First-principles data

GGA-PBEsol gives NaCl-type plutonium monoantimonide a volume per atom of 29.2 Å3/atom. Experimentally, it has a volume of 30.39 Å³/atom (diffraction). GGA-PBEsol predicts that ScRh4In3 (C2/m) has a volume per atom of 16.1 Å3/atom. SevenNet-0+D3(BJ) (machine-learned potential) gives STe2Zn3 (Imm2, orthorhombic) a volume per atom of 25.1 Å3/atom. r²SCAN predicts that AgGe2SnTe4 (P2/m, monoclinic) has a volume per atom of 27.2 Å3/atom. GGA-PBEsol predicts that Mn3Ga4 intermetallic (R-3m, rhombohedral) has a volume per atom of 13.9 Å3/atom. r²SCAN gives the barium indium arsenide BaInAs (Pnma, orthorhombic) a volume per atom of 32.3 Å3/atom. PET-OMat-S (machine-learned potential) gives Ru4Ir3RhCo2 intermetallic (C2, monoclinic) a volume per atom of 13.5 Å3/atom. HSE06 gives Ca2YO3 (C2/m) a volume per atom of 13.7 Å3/atom. HSE06 predicts that pyroxene CaGe2O6Zn has a volume per atom of 12.1 Å3/atom. As measured, CaGe2O6Zn (C2/c) has a volume of 12.01 Å³/atom (298 K, diffraction). HSE06 predicts that InAl4N5 (I-4) has a volume per atom of 11.2 Å3/atom. GGA-PBEsol predicts that Cd2Zn2S3Te (R3m) has a volume per atom of 23.9 Å3/atom. PBEsol+U predicts that the magnesium tantalum vanadium oxide MgTaVO6 (Cm, monoclinic) has a volume per atom of 11.7 Å3/atom.